Calculated properties

formula	space group	system	functional	remark	volume [Å³/atom]	measured
Ba3La4S9	R3	-	r2SCAN	-	32.3	-
γ-GeTe	Pnma	-	rVV10	doubtful: a label or description may not fit the structure that was computed	29.1	GeTe (Fm-3m): volume 27.27 Å³/atom (diffraction)
KNaZnTe2	I-4m2	-	vdW-DF3-opt1	-	30.2	-
CrGaV2O8	C2/m	-	PBEsol	-	11.4	-
BePbSb2	I-42d	-	r2SCAN	-	29.3	-
HgBe3S2Se2	Pmm2	-1.6% biaxial strain in the (001) plane	LAK	-	18.5	-
Fe3Ni3Sb2As	P-6	-	r2SCAN	not the ground state	14.8	-
FeCo2Ga	Fm-3m	+1.5% uniaxial strain along [111]	SCAN+rVV10	-	11.2	unstrained FeCo2Ga (Fm-3m): volume 11.80 Å³/atom (diffraction)